{"formula": "rhombohedral Co4NiSi10", "sg": "R-3m, No. 166", "case": "+3% equibiaxial strain in (0001), other strain components zero", "xc": "GGA-PBEsol", "mean distance to the nearest neighbour [Å]": 2.317, "shortest distance from Si to its first shell of neighbours [Å]": 2.285, "longest distance from Si to its first shell of neighbours [Å]": 2.750}
{"formula": "α-quartz silica", "sg": "P3_221, No. 154", "case": "-1.2% strain applied along the [0001] axis", "xc": "BKS (force field)", "volume [Å³ per atom]": 12.6, "measured": "unstrained SiO2 (P3121): volume = 12.58 Å³/atom (diffraction)"}
{"formula": "Ag7In3", "sg": "C2", "xc": "GGA-PBE", "lattice constant a [Å]": 10.21, "lattice constant b [Å]": 5.195, "lattice constant c [Å]": 7.888, "density [g/cm³]": 9.429, "mean distance to the nearest neighbour [Å]": 2.950, "β of the conventional cell [°]": 112.2}
{"formula": "Sc2In", "sg": "P63/mmc", "xc": "GGA-PBE", "volume [Å³ per atom]": 23.2}
{"formula": "trigonal HfSi2C3", "sg": "P3m1, No. 156", "xc": "rVV10", "calculated smallest direct gap [eV]": 1.102}
{"formula": "rhombohedral PdCoSi4", "sg": "R-3m, No. 166", "case": "at 1.5 GPa", "xc": "optB88-vdW", "volume [Å³ per atom]": 14.4}
{"formula": "orthorhombic HfZrTi2O8", "sg": "C222, No. 21", "xc": "GGA-PBEsol", "calculated band gap [eV]": 2.21}
{"formula": "orthorhombic TiWO5", "sg": "Amm2, No. 38", "xc": "DFT-LDA", "volume [Å³ per atom]": 12.7}
{"formula": "Ca3ZnO4", "sg": "P-6m2", "xc": "r2SCAN meta-GGA", "electron effective mass [electron masses]": 0.41}
{"formula": "Sr2HfTiO6", "sg": "Pmm2", "case": "+2.4% biaxial strain in the (001) plane", "xc": "SevenNet-0 (machine-learned potential)", "volume [Å³ per atom]": 13.8}
{"formula": "cubic silver bromide", "sg": "Fm-3m, No. 225", "case": "fixed AgCl cell", "xc": "PET-OMAD-S (machine-learned potential)", "remark": "without LO-TO splitting", "highest zone-center phonon [cm⁻¹]": 133, "measured": "unstrained AgBr (NaCl type, Fm-3m): zone-centre TO phonon = 79 cm⁻¹"}
{"formula": "monoclinic Te2P2O9", "sg": "Cc, No. 9", "case": "+0.5% strain applied along the [100] axis", "xc": "PET-OMat-S (machine-learned potential)", "volume [Å³ per atom]": 13.9, "measured": "unstrained Te2P2O9 (Cc): volume = 13.21 Å³/atom (298 K, diffraction)"}
{"formula": "La2FeScO6", "sg": "P4/mmm", "case": "on the lattice of La2FeAlO6", "xc": "AM05", "calculated band gap [eV]": 0.00}
{"formula": "tetragonal barium titanate", "case": "-3.6% equibiaxial strain in (001)", "xc": "GGA-PBE", "volume [Å³ per atom]": 14.0, "measured": "unstrained BaTiO3 (P4mm): volume = 12.86 Å³/atom (diffraction)"}
{"formula": "tetragonal Ta3Nb4N7", "sg": "I4mm, No. 107", "xc": "PET-OMat-S (machine-learned potential)", "remark": "without LO-TO splitting", "highest zone-center phonon [cm⁻¹]": 577}
{"formula": "tetragonal platinum(II) sulfide", "sg": "P4_2/m, No. 84", "case": "fixed PdS cell", "xc": "GGA-PBE", "remark": "doubtful: the gap is so narrow that the bands may be inverted", "electron effective mass [electron masses]": 0.72}